WSSe (Pm) was studied in r2SCAN+D3(BJ)-ATM, where its calculated smallest direct gap equals 1.350 eV. Experimentally, WSSe (alloy, P63/mmc) has an optical gap of 1.77 eV (1 layer, micro-photoluminescence peak).
Within r2SCAN meta-GGA, NaAg2FeO3 (P42/mnm) is found to have a largest spin moment on one atom of 2.810 μB.
Within SevenNet-l3i5 (machine-learned potential), ZrSi3N4 (R-3m) is found to have a volume of 9.1 Å³ per atom.
Within rVV10, CdSiSeTe2 (R3m) (-1.2% biaxial strain in the (0001) plane) (remark: doubtful: the k-mesh, or the interpolation on it, may be too coarse) is found to have a density of states within about 0.2 eV of the Fermi level of 0.455 states/eV per atom.